DFT results

Formula; Space group; Case; Theory; Result; experiment
titanium pyroarsenate; C2/c; -; r²SCAN; magnetization M 0.00 Bohr magnetons per atom; -
K4ZrSe4; P-421c; no spin; PBE; calculated min. direct gap 2.62 eV; -
Hf6InPb; P4/mmm; -; r²SCAN; "rigidity modulus 67 GPa; Young's modulus 168 GPa"; -
InReO4F2; P1; -; r2SCAN+rVV10; volume per atom 13.1 Å³ per atom; -
trilithium borate; P63/m; -; r²SCAN; volume per atom 8.5 Å³ per atom; Li3BO3 (P21/c): volume = 8.74 Å³/atom (diffraction)
anti-Ruddlesden-Popper Sr4P2O; I4/mmm; -; r2SCAN+rVV10; E_f -1.81 eV/atom; -
MnFeAs; Pnma; -; r²SCAN; magnetization M 0.00 Bohr magnetons per atom; -
ZrTaNi2Si2; P-62m; -; r²SCAN; "mass density 8.77 g cm⁻³; energy relative to competing phases 91 meV per atom; E_coh 6.12 eV/atom; DOS at EF 0.55 per eV per atom"; -